Simulation summary

DFT-PBE gives ZrRuC (No. 189) a formation energy from the elements of -0.33 eV atom⁻¹.
revTPSS gives α-Zr (No. 194) a volume of 22.9 Å³/atom. When Zr (P63/mmc) is measured, the volume is 23.28 Å³/atom (diffraction).
DFT-PBEsol gives Cd2Zn2S3Se (No. 156) (+0.5% uniaxial strain along [0001]) a volume of 22.8 Å³/atom.
MACE-MPA-0 (machine-learned potential) predicts that ScPb2SbO6 (No. 123) has an isotropic shear modulus μ (Hill approximation) of 79.20 GPa, a Hill-averaged Young's modulus of 200.4 GPa, a second-order elastic constant C11 of 242.4 GPa, a second-order elastic constant C12 of 97.72 GPa, a second-order elastic constant C13 of 86.62 GPa and a second-order elastic constant C33 of 253.8 GPa.
DFT-PBE gives BaSrTi2O6 (No. 123) (+0.75% uniaxial strain along [001]) a calculated smallest direct gap of 1.988 eV. When BaSrTi2O6 (alloy, Pm-3m) is measured, the smallest direct gap is 3.96 eV (film, optical transmittance).
MACE-MPA-0 (machine-learned potential) gives NbCo3 (Pm-3m) (on the lattice of NbRu3) (remark: without LO-TO splitting) an ω_max(Γ) of 114 cm-1.
DFT-PBE gives ScFePd (No. 74) a formation energy from the elements of -0.44 eV atom⁻¹.
DFT-r2SCAN predicts that Ti3MoAl8 (No. 44) (-1.5% biaxial strain in the (001) plane) has a volume of 15.2 Å³/atom.
PET-OMat-S (machine-learned potential) gives RuCoIr (I4mm) an isotropic shear modulus μ (Hill approximation) of 170.2 GPa, a Hill-averaged Young's modulus of 415.1 GPa, a second-order elastic constant C11 of 504.6 GPa, a second-order elastic constant C12 of 63.74 GPa, a second-order elastic constant C13 of 171.6 GPa and a second-order elastic constant C33 of 396.6 GPa.
MACE-MPA-0 (machine-learned potential) predicts that Pd2Ni2GeSi3 (No. 6) has a formation energy from the elements of -0.45 eV atom⁻¹.
WC gives Ni6SbTe2 (I4mm) a formation energy from the elements of -0.06 eV atom⁻¹.
AM05 predicts that ZrHf4N5 (No. 166) (remark: doubtful: it includes the strain energy of another functional's geometry) has a formation energy from the elements of -2.06 eV atom⁻¹.
PET-MAD-S 1.6 (machine-learned potential) gives Ga5N2P2As (No. 160) (+2% uniaxial strain along [0001]) a total energy per atom referenced to zero strain of 3.860 meV/atom and a tension-positive uniaxial stress of 3.678 GPa.
DFT-PBE gives Ta2FeC2 (P4/mbm) a lattice constant a of 5.975 Å and a c of 3.048 Å.
DFT-PBE predicts that γ-CuBr (F-43m) (remark: doubtful: it includes the strain energy of another functional's geometry) has a total energy with respect to the Pa-3 structure of 4.83 meV/atom.
optB88-vdW gives AuNi9In2 (Cmmm) (at 6 GPa) a magnetization M of 0.21 μB/atom.
CHGNet 0.3.0 (machine-learned potential) gives PbZnO2 (P3m1) (at 0.5 GPa) a second-order elastic constant C11 of 126.3 GPa, a second-order elastic constant C12 of 77.99 GPa, a second-order elastic constant C13 of 57.16 GPa, a second-order elastic constant C33 of 152.9 GPa and a second-order elastic constant C44 of -1.87 GPa.
AM05 predicts that BaCaSn2O6 (No. 123) has a calculated E_gap of 1.22 eV.
DFT-PBEsol predicts that La3Ga2Al2Cl (Cm) (+0.8% uniaxial strain along [010]) has a lattice constant a of 11.30 Å, a cell parameter along the b axis of 11.64 Å, a c of 8.057 Å, a mass density of 5.665 g cm⁻³, a ⟨dNN⟩ of 2.777 Å and a shortest bond length from Cl to its first coordination sphere of 2.824 Å.
DFT (LDA) predicts that LuBiAl2O6 (No. 123) has an average electron effective mass of 0.33 mₑ.
DFT-r2SCAN predicts that defect chalcopyrite CdGa2Se4 (No. 82) (-3% biaxial strain in the (001) plane) has a harmonic mean of the directional hole effective masses of 0.332 mₑ, a total energy per atom referenced to zero strain of 7.336 meV/atom and a mean in-plane normal stress in the tension-positive convention of -1.480 GPa.
DFT (LDA) predicts that InBAsP (No. 25) has a lowest zone-center optical phonon frequency (negative if imaginary) of 83.25 cm-1.
r2SCAN+D4 predicts that Al2TeSe (No. 186) has a formation energy from the elements of -0.60 eV atom⁻¹.
DFT-PBEsol gives In5AlP4As2 (No. 8) (on the lattice of Ga5AlP4As2) (remark: without LO-TO splitting) an ω_max(Γ) of 522 cm-1.